Experiment gives Fe2VAl (Fm-3m) a thermal conductivity of 26 W/(m K) (polycrystal, 300 K, less the electrons' part, laser flash and 3-omega) and a thermal conductivity of 27 W/(m K) (298 K). Calculations on Fe2VAl (space group Fm-3m) with r2SCAN meta-GGA yield an aa component of the lattice thermal conductivity tensor at room temperature (BTE with r2SCAN force constants) of 89.46 W/m-K, a lattice thermal cond. κ_latt ∥ b (T = 300 K, r2SCAN, Boltzmann eq.) of 89.46 W/m-K, a lattice thermal conductivity along the c axis at room temperature (BTE, r2SCAN) of 89.46 W/m-K, a phonon mean free path at 50% cumulative lattice thermal conductivity at room temperature (BTE, r2SCAN) of 66.0 nm, a direction-averaged phonon thermal conductivity of the isotopically pure crystal at room temperature from the Boltzmann transport equation with r2SCAN of 97.42 W/m-K and a τ_4ph⁻¹/τ_tot⁻¹ for heat-carrying modes (r2SCAN-BTE, T = 300 K) of 6.1 %.

With r2SCAN+D4, we obtain for orthorhombic SiTe (silicon monotelluride) (space group Cmc21, No. 36) an aa component of the lattice thermal conductivity tensor at room temperature (BTE with r2SCAN force constants) of 13.60 W/m-K, a lattice thermal cond. κ_latt ∥ b (T = 300 K, r2SCAN, Boltzmann eq.) of 1.34 W/m-K, a lattice thermal conductivity along the c axis at room temperature (BTE, r2SCAN) of 14.19 W/m-K, a τ_4ph⁻¹/τ_tot⁻¹ for heat-carrying modes (r2SCAN-BTE, T = 300 K) of 10.0 %, a phonon mean free path at 50% cumulative lattice thermal conductivity at room temperature (BTE, r2SCAN) of 28.4 nm and a direction-averaged phonon thermal conductivity of the isotopically pure crystal at room temperature from the Boltzmann transport equation with r2SCAN of 10.19 W/m-K.